First-principles data

Compound; Symmetry; System; Method; Result; measured
trigonal Hf2TiS2Se4; P3m1; (0001) in-plane biaxial strain of -1.5%; rVV10; frequency of the lowest Γ-point optical mode (negative values denote imaginary frequencies) 19.54 cm-1; -
cubic FeS2; -; at 15 GPa; DFT (PBEsol); "frequency of the lowest Γ-point optical mode (negative values denote imaginary frequencies) 238.6 cm-1; average κL at 300 K 81.76 W m⁻¹ K⁻¹; lattice thermal conductivity (κxx + κyy + κzz)/3 at 300 K with one isotope per element 90.25 W m⁻¹ K⁻¹"; FeS2 (Pa-3) at ambient pressure: thermal conductivity = 47.8 W/(m K) (single crystal, 295 K)
monoclinic Cd2Zn2S3Se; Pm; -; PET-OMat-S (machine-learned potential); frequency of the lowest Γ-point optical mode (negative values denote imaginary frequencies) 46.07 cm-1; -
Ba2AgAs; R-3m; -; DFT-LDA; frequency of the lowest Γ-point optical mode (negative values denote imaginary frequencies) 65.85 cm-1; -
InGa2AlP4; P-42m; +1% biaxial strain in the (001) plane; DFT (PBEsol); frequency of the lowest Γ-point optical mode (negative values denote imaginary frequencies) 79.12 cm-1; -
trigonal Hg6S3SeTe2; P3m1; -; DFT (PBEsol); frequency of the lowest Γ-point optical mode (negative values denote imaginary frequencies) 14.77 cm-1; -
monoclinic AgP3O6; P2/m; -; HSE06 hybrid DFT; frequency of the lowest Γ-point optical mode (negative values denote imaginary frequencies) -330.3 cm-1; -
triclinic AlSeH; P1; same cell size and shape as GaSeH; HSE06+D3(BJ); frequency of the lowest Γ-point optical mode (negative values denote imaginary frequencies) 63.30 cm-1; -
In4PN3; Cm; -; GFN1-xTB (tight binding); frequency of the lowest Γ-point optical mode (negative values denote imaginary frequencies) 40.94 cm-1; -
monoclinic TiTa4Mo; C2/m; +0.75% axial strain in the [100] direction; r2SCAN meta-GGA; frequency of the lowest Γ-point optical mode (negative values denote imaginary frequencies) 102.1 cm-1; -
orthorhombic Ta3MoCo2; Fmm2; -; HSE06 hybrid DFT; frequency of the lowest Γ-point optical mode (negative values denote imaginary frequencies) 92.59 cm-1; -
ringwoodite (Mg2SiO4); -; (110) in-plane biaxial strain of +2%; DFT (PBEsol); "frequency of the lowest Γ-point optical mode (negative values denote imaginary frequencies) 181.9 cm-1; mean clamped-ion dielectric constant 3.136; orientationally averaged refractive index in the long-wavelength limit 1.771"; unstrained Mg2SiO4 (olivine): refractive index = 1.651 (at 589 nm, mean index)